First-principles data

| formula | symmetry | case | functional | volume [Å³ per atom] | experimental value |
|---|---|---|---|---|---|
| Mo2Ru3Al | #65 | - | DFT (r2SCAN) | 14 | - |
| HfPt2Au | #139 | -1% biaxial strain in the (001) plane | hybrid DFT (HSE06) | 16 | - |
| Y2In2Se5S | #8 | -1.5% uniaxial strain along [001] | rVV10 | 29 | - |
| Be4HgS5 | #160 | - | DFT-PBEsol | 16 | - |
| SrCaPd2Zn | #44 | - | DFT-PBEsol | 22 | - |
| ZrTi2O6 | Cm | at 10 GPa | hybrid DFT (HSE06) | 11 | - |
| ordered MoS1.75Te0.25 | #160 | - | DFT (LDA) | 18 | - |
| TaTi3Si2Ge2 | Pm | - | r2SCAN+D3(BJ) | 15 | - |
| MoPt4 | #87 | - | MEAM (force field) | 15 | - |
| NaTaO3 | R-3 | - | PET-OMat-S (machine-learned potential) | 13 | NaTaO3 (Pnma): volume = 12.54 Å³/atom (diffraction) |
| Ga2Te5 | I4/m | +0.75% uniaxial strain along [100] | HSE12 | 33 | - |
| Al3PAs2 | #119 | -2% biaxial strain in the (001) plane | PBEsol+D3 | 21 | - |
| AgCuNi2O4 | #187 | - | HSE03 | 11 | - |
| NiAs-type PtSn | - | +0.8% biaxial strain in the (11-20) plane | revTPSS | 20 | unstrained PtSn (P63/mmc): volume = 19.78 Å³/atom (diffraction) |
| CsYSnCl6 | #149 | -0.75% biaxial strain in the (0001) plane | PET-OMAD-S (machine-learned potential) | 36 | - |
| P | Amm2 | - | r2SCAN+D3(BJ) | 21 | P (Cmce): volume = 19.03 Å³/atom (293 K, diffraction) |